DFT results

Crystal	Space group	System	Functional	Remark	Result	experiment
TaVFe4	F-43m	-	rMS-RPBEl	doubtful	density of states within about 0.4 eV of the Fermi level 0.969 states/eV per atom; spin polarisation near the Fermi level -16.48 %; largest spin moment on one atom 1.662 μB	-
TaNb2W8	C2/m	-	PBEsol	-	density of states within about 0.4 eV of the Fermi level 0.433 states/eV per atom; shear modulus (Hill average) 129.4 GPa; Young's modulus (Hill average) 337.3 GPa; Poisson's ratio (Hill average) 0.303; longitudinal speed of sound in a polycrystal 5.157 km/s; transverse speed of sound in a polycrystal 2.741 km/s	-
Hf3Ge2	P4/mbm	La_Hf defect (4-fold site), 1 in 18	PBEsol	-	density of states within about 0.4 eV of the Fermi level 0.636 states/eV per atom	-
Ta3V4Sn	P4/mmm	-	LDA	-	density of states within about 0.4 eV of the Fermi level 1.195 states/eV per atom	-
Pd7Cu4In	P-1	neutral Pd vacancy (site 3 of 4), 24-atom cell	r2SCAN+rVV10	doubtful: the average over energy may be far from the value at the Fermi level itself, and can even change the other way	density of states within about 0.4 eV of the Fermi level 0.494 states/eV per atom	-
bcc Cr	-	-	HISS	-	density of states within about 0.4 eV of the Fermi level 0.362 states/eV per atom	-
MgLaRhSi2	I-4m2	Bi substituting for Si, 1 in 10	optB86b-vdW	-	density of states within about 0.4 eV of the Fermi level 0.454 states/eV per atom	-
Mg3Y3PdCuAl	P3	neutral O_i defect, 27-atom cell	PBEsol	-	density of states within about 0.4 eV of the Fermi level 0.671 states/eV per atom	-
clinopyroxene CaFeGe2O6	-	-	PBEsol	-	density of states within about 0.4 eV of the Fermi level 0.228 states/eV per atom; spin polarisation near the Fermi level -95.41 %; largest spin moment on one atom 3.578 μB	ordered moment 4.4 μB (for Fe, 4 K, neutron powder diffraction)
LaPtSiGe	Amm2	-	PBEsol	-	density of states within about 0.4 eV of the Fermi level 0.367 states/eV per atom; shear modulus (Hill average) 55.91 GPa; Young's modulus (Hill average) 144.9 GPa; highest zone-centre vibration of the computed cell 348.4 cm⁻¹; energy of mixing from LaPtGe2 and LaPtSi2 in the Cmcm structure 9.895 meV/atom; Poisson's ratio (Hill average) 0.296	-
Ti2Nb3Ge3	P6_3/mcm	-	PBEsol	-	density of states within about 0.4 eV of the Fermi level 0.879 states/eV per atom	-
SrYPt2P2	P-3m1	neutral Vac_Y defect, 24-atom cell	HSE06	-	density of states within about 0.4 eV of the Fermi level 0.414 states/eV per atom	-
Pt3Ag5	R-3m	Au_Ag defect (site 1 of 3), 1 in 20	MS1	-	density of states within about 0.4 eV of the Fermi level 0.445 states/eV per atom	-
C15 TiCo2	Fd-3m	-	HISS	-	density of states within about 0.4 eV of the Fermi level 0.838 states/eV per atom	-
Ti5As2S	Pbam	-	PBEsol	-	density of states within about 0.4 eV of the Fermi level 0.762 states/eV per atom	-
Y6RuIn2	P31m	Ge_In defect, 1 in 6	BLYP	-	density of states within about 0.4 eV of the Fermi level 1.103 states/eV per atom	-
Pt3Au2Cu4	C2/m	-	PBEsol	-	density of states within about 0.4 eV of the Fermi level 0.500 states/eV per atom	-
ScPdAuCu	I-4m2	-	r2SCAN	-	density of states within about 0.4 eV of the Fermi level 0.368 states/eV per atom	-
Ti7Nb3Ga3Sb3	P-62m	Pb_Sb defect, 1 in 6	r2SCAN	-	density of states within about 0.4 eV of the Fermi level 0.753 states/eV per atom	-
Sc2IrO6	P42/mnm	Yb substituting for Sc, 1 in 8	optB86b-vdW	-	density of states within about 0.4 eV of the Fermi level 0.622 states/eV per atom	-
Ti5Zn4Ga	P4/mmm	-	r2SCAN+D3(BJ)	-	density of states within about 0.4 eV of the Fermi level 0.886 states/eV per atom	-
Ti2NbAl5	I4/mmm	Ga_Al defect (next to 8 Al and 4 Nb), 1 in 25	r2SCAN+rVV10+SOC	-	density of states within about 0.4 eV of the Fermi level 0.544 states/eV per atom	-
YFeIn5	P4/mmm	neutral B_i defect, 28-atom cell	BEEF-vdW	-	density of states within about 0.4 eV of the Fermi level 0.482 states/eV per atom; spin polarisation near the Fermi level -3.18 %; net spin moment of the cell 0.139 μB; largest spin moment on one atom 1.961 μB	-
MgSc2RuC	P4/mmm	neutral Vac_Mg defect, 30-atom cell	PBEsol	-	density of states within about 0.4 eV of the Fermi level 0.449 states/eV per atom	-